Task: estimate the PBE result for Cs5KZnSe4 (space group No. 9).
Answer: atomic volume 41.0 Å³ per atom

Task: estimate the r2SCAN result for Mg substituting for In (next to 3 As and 1 Sb) in In2AlAs2Sb (space group P3m1) (under -1.6% of biaxial strain in the (0001) plane (on the ordered crystal's own axes), 25% Mg).
Answer: theoretical E_LUMO − E_HOMO 0.000 eV

Q: What does HSE06@PBE give for AgHF2 (space group No. 166)?
A: The theoretical E_gap is 3.54 eV.

Q: What does PBEsol give for a (11-20)-oriented surface of Ga3AlAs4 (space group No. 156) (film thickness 10.0 Å)?
A: The EA is 3.99 eV.

Q: What does PBEsol give for a neutral Ti-site vacancy (site 1 of 2) in HfTi3N4 (space group No. 166) (32-atom cell, μi = μi(pure element))?
A: The ΔEf is 3.65 eV.

Task: estimate the rVV10 result for a 2D form of BP (space group No. 194) (2-layer-thick film).
Answer: ionization energy 5.24 eV

Task: estimate the PBE result for the (100) surface of NbW (space group Cmme) (9.7 Å film).
Answer: work function Φ 3.87 eV

Q: What does BLYP give for a sheet of Ga3Te2Se (remark: doubtful)?
A: The EA is 3.72 eV.

Task: estimate the PBEsol result for HfTiO4 (space group No. 12) (remark: doubtful).
Answer: E_form -3.36 eV per atom
When HfTiO4 (orthorhombic alpha-PbO2 type, disordered, Pbcn) is measured, the formation enthalpy is -2034 kJ/mol (powder, 298 K, oxide-melt solution calorimetry with tabulated oxide enthalpies).

Q: What does LDA give for Al substituting for Ge in Ge2SiC (space group No. 115) (1/16 substitution) (remark: doubtful: it includes the strain energy of another functional's geometry)?
A: The substitution energy E_sub is -0.48 eV.

Task: estimate the LDA result for As substituting for C (site 5 of 5) in C5Si (space group P3m1) (under +0.75% of biaxial strain in the (0001) plane ({111} on the underlying cubic axes), 1 in 45) (remark: doubtful: it includes the strain energy of another functional's geometry).
Answer: substitution energy E_sub 3.44 eV

Q: What does PBEsol give for a (10-10)-oriented surface of SnGe3 (space group No. 164) (slab thickness 14.4 Å, H-passivated) (remark: doubtful: the gap is so narrow that the bands may be crossed or inverted)?
A: The theoretical E_gap is 0.10 eV.